Computed values

ZnAl7 (R-3m) was studied in PET-MAD-S 1.6 (machine-learned potential) (remark: without LO-TO splitting), where its highest optical phonon frequency at Γ equals 333 cm^-1. Within PET-OMat-S (machine-learned potential), A15 trichromium silicide ((110) biaxial strain, ε∥ = +2%, ε⊥ = 0) is found to have a strain energy Es of 14.64 meV atom⁻¹ and a direction-averaged in-plane stress σip (positive for tension) of 9.686 GPa. Within PBEsol, LuMnHg2 (P4/mmm) is found to have a magnetization M of 0.0 Bohr magnetons per atom. Within PET-OMat-S (machine-learned potential), HfTaSi2 (R-3m) is found to have a volume per atom of 18 Å³ per atom. Within PET-OMat-S (machine-learned potential), IrNiSi2 (Pmn21) is found to have a min. optical phonon freq. at Γ (imag. as negative) of 94.41 cm^-1. Within GFN1-xTB (tight binding), AlGa3N4 (P3m1) (-2.25% uniaxial strain along [11-20]) is found to have a volume per atom of 13 Å³ per atom. Within PBEsol, SnZr3Ge4 (P-43m) (remark: doubtful) is found to have an electronic density of states near the Fermi level (within about 0.2 eV) of 0.305 states/eV per atom. Within PET-OMAD-S (machine-learned potential), HfNb3Si4 (Pmm2) is found to have a formation enthalpy of -0.5 eV atom⁻¹. Within MACE-MPA-0 (machine-learned potential), BaPbZr2S6 (P4/mmm) is found to have a formation enthalpy of -1.3 eV atom⁻¹. Within LDA, Ta2O5 (tantalum pentoxide) (Pmmn) is found to have a calculated smallest direct gap of 2.705 eV. In experiments on Ta2O5 (Amm2), the band gap is 4.0 eV (powder, diffuse reflectance). LaLuIn2O6 (R32) was studied in MACE-MPA-0 (machine-learned potential), where its min. optical phonon freq. at Γ (imag. as negative) equals -173.8 cm^-1. MnFe2Ni3 (P4/mmm) (+0.8% biaxial strain in the (001) plane) was studied in MEAM (force field), where its volume per atom equals 12 Å³ per atom. Within HSE06, ordered CuSn0.5Ge0.5O3 (R3) (at 4 GPa) is found to have a magnetization M of 0.2 Bohr magnetons per atom. Within HSE06, double perovskite MgBa2TeO6 (lattice fixed to that of MgPb2TeO6) is found to have a calculated bandgap energy of 3.9 eV. Within LDA, rock-salt titanium nitride (biaxially strained by +2% in the (001) plane) (remark: without LO-TO splitting) is found to have a highest optical phonon frequency at Γ of 573 cm^-1. Within r2SCAN+rVV10, a sheet of Ge2SeTe (-2% uniaxial strain in its plane, at right angles to a shortest lattice vector) is found to have a conduction band minimum below the vacuum level of 3.7 eV. Within r2SCAN, C15 ZrV2 (Fd-3m) (biaxially strained by -2.4% in the (001) plane) (remark: without LO-TO splitting) is found to have a highest optical phonon frequency at Γ of 238 cm^-1. NiGaAs (F-43m) was studied in r2SCAN, where its formation enthalpy equals -0.3 eV atom⁻¹. Th2Pd (I4/mcm) (lattice fixed to that of Th2Cu) was studied in PBEsol (remark: doubtful), where its electronic density of states near the Fermi level (within about 0.2 eV) equals 1.134 states/eV per atom. Sr2FeGaO5 (Fmmm) was studied in PBE+U, where its cell parameter a equals 7.934 Å, its b lattice parameter equals 8.172 Å and its c lattice constant equals 15.64 Å. Within PBE0+D3(BJ)-ATM, YSc2In2N5 (P1) is found to have a calculated bandgap energy of 3.3 eV. Mn3NiGe2O8 (Imma) was studied in PBE+U, where its volume per atom equals 11 Å³ per atom. Ge7Si (Cmm2) (+1% biaxial strain in the (001) plane) was studied in PBE, where its volume per atom equals 24 Å³ per atom. Lu2PdGa8 (P4/mmm) was studied in PBE, where its calculated density equals 8.242 g/cc, its avg. NN distance rNN equals 2.781 Å, its cell parameter a equals 4.309 Å, its c lattice constant equals 11.01 Å and its average distance from the Pd site to its 8 nearest neighbors equals 2.583 Å.